First-principles data

Compound	Symmetry	Case	experiment	Method	Remark	V/N [Å^3/atom]
Rb2Ni3Ge5O14	P-1, #2	-	-	PBE+U	-	14
GeBiSbSe4	R3m, #160	(0001) in-plane biaxial strain of -0.75%	-	PET-OMat-S (machine-learned potential)	doubtful: it relaxed to a cell whose proportions differ from the given one's by over 8%	26
δ-molybdenum mononitride	P6_3mc, #186	(0001) in-plane biaxial strain of +1.5%	unstrained MoN (P63mc): volume = 10.01 Å³/atom (diffraction)	GGA-PBE	-	10
In3Al2As2Sb3	Imm2	-2.25% biaxial strain in the (001) plane	-	GGA-PBE	-	30
Cd7S6Se	R3m, #160	-	-	GGA-PBE	-	27
wurtzite aluminum arsenide	P6_3mc, #186	(10-10) in-plane biaxial strain of -2%	unstrained AlAs (F-43m): volume = 22.67 Å³/atom (diffraction)	SevenNet-l3i5+D3(BJ) (machine-learned potential)	-	22
PbCaTi2O6	P4/mmm	-	-	r²SCAN	-	12
GaP (gallium phosphide)	-	-	volume = 20.24 Å³/atom (diffraction)	GGA-PBE	-	21
tin cadmium selenide (SnCdSe2)	P4/mmm, #123	-	-	GGA-PBE	-	26
monoclinic LiYO2	P2_1/c, #14	-	volume = 12.87 Å³/atom (diffraction)	PET-OMat-S (machine-learned potential)	-	13
3R-tungsten disulfide	-	-	volume = 17.74 Å³/atom (diffraction)	PBE+D3(BJ)	-	17
cadmium mercury sulfide (CdHgS2)	Pmm2, #25	(100) in-plane biaxial strain of -1%	-	Stillinger-Weber (force field)	-	25
indium gallium sulfide (InGaS3)	R-3, #148	-	-	GGA-PBE	-	21
La-Pb compound La2Pb	P6_3/mmc, #194	-	-	PET-OMat-S (machine-learned potential)	-	33
wurtzite gallium arsenide	P6_3mc, #186	at 1 gigapascals	GaAs (F-43m) at ambient pressure: volume = 22.59 Å³/atom (diffraction)	SevenNet-l3i5 (machine-learned potential)	-	23
yttrium gallium nitride (Y3GaN4)	R-3m, #166	-	-	MACE-MPA-0 (machine-learned potential)	-	13